First-principles data

Task: estimate the DFT (PBE) result for Mo2Ir2NiSi4 [P3m1].
Answer: computed band gap 0.00 eV

Q: What does DFT (PBEsol) give for Sn2Zn2Se3Te [P4/mmm]?
A: The computed band gap is 0.00 eV.

Q: What does HSEsol give for ordered In0.5Ga0.5As [P-4m2] (on the lattice of InGaSb2)?
A: The computed band gap is 0.00 eV.
Experimentally, unstrained In0.5Ga0.5As (alloy, F-43m) has a band gap of 0.81 eV.

Q: What does DFT (PBEsol) give for CdInAlO4 [R3m] (+1.5% biaxial strain in the (0001) plane)?
A: The computed band gap is 1.02 eV.

Task: estimate the r2SCAN meta-GGA result for a sheet of HfS2.
Answer: computed band gap 1.65 eV

Q: What does HSE06+D3(BJ)-ATM give for BiSc3SeTe5 [Cm]?
A: The computed band gap is 1.08 eV.

Task: estimate the DFT (PBE) result for zinc-blende HfC [F-43m] (+3% uniaxial strain along [001], other dimensions held).
Answer: computed band gap 0.33 eV

Q: What does DFT (PBE) give for IrGa [Pm-3m] (on the lattice of CoGa)?
A: The computed band gap is 0.00 eV.

Task: estimate the revPBE result for anatase hafnium oxide.
Answer: computed band gap 4.58 eV
Experiment gives HfO2 (phase not stated) a band gap of 5.68 eV (approximate value).

Task: estimate the rSCAN result for BST50 [P4/mmm].
Answer: computed band gap 2.20 eV
Experimentally, Ba0.5Sr0.5TiO3 (alloy, Pm-3m) has an optical gap of 3.96 eV (film).

Q: What does DFT (PBEsol) give for potassium chromate [Cmcm] (on the lattice of Ag2CrO4)?
A: The computed band gap is 2.92 eV.

Task: estimate the GFN1-xTB (tight binding) result for a two-dimensional structure of molybdenum diselenide.
Answer: computed band gap 1.30 eV

Task: estimate the HSE06 hybrid DFT result for CdMnSSe [P3m1] (spins alternating (0001) planes).
Answer: computed band gap 1.59 eV

Task: estimate the HSE06 hybrid DFT result for CsCuO [Cmcm].
Answer: computed band gap 2.33 eV

Q: What does HSE06@PBE give for Hf3GeO8 [P-43m] (+1% biaxial strain in the (111) plane)?
A: The computed band gap is 6.17 eV.

Task: estimate the r2SCANh result for Cd2BeSe3 [P3m1].
Answer: computed band gap 2.09 eV

Task: estimate the HSE06@PBE result for Ca4PBiO [I4mm] (-0.5% biaxial strain in the (100) plane).
Answer: computed band gap 1.90 eV

Q: What does r2SCAN+rVV10 give for PbS [I4/mmm]?
A: The computed band gap is 0.60 eV.
As measured, PbS (NaCl type, Fm-3m) has a band gap of 0.42 eV.

Task: estimate the GW (G₀W₀@PBE) result for lanthanum scandate [P3m1].
Answer: computed band gap 5.35 eV
Experiment gives LaScO3 (Pnma) a band gap of 6.0 eV (onset of optical conductivity).

Q: What does HSE06@PBE give for Ga2AlP3 [Cmc21]?
A: The computed band gap is 2.31 eV.

Q: What does HSE06@PBE give for anti-CdCl2-type cesium oxide (-1.5% biaxial strain in the (0001) plane)?
A: The computed band gap is 2.34 eV.
In the lab, Cs2O (R-3m) shows a band gap of 2.1 eV (n-type, approximate).

Task: estimate the HSE06 hybrid DFT result for HfPtS4 [P2/m].
Answer: computed band gap 1.38 eV

Task: estimate the GW (G₀W₀@PBE) result for Rb2LiBiCl6 [P4/mmm].
Answer: computed band gap 2.71 eV

Task: estimate the PBE+D3(BJ) result for WSeTe [P-6m2] (+1.5% biaxial strain in the (0001) plane).
Answer: computed band gap 0.54 eV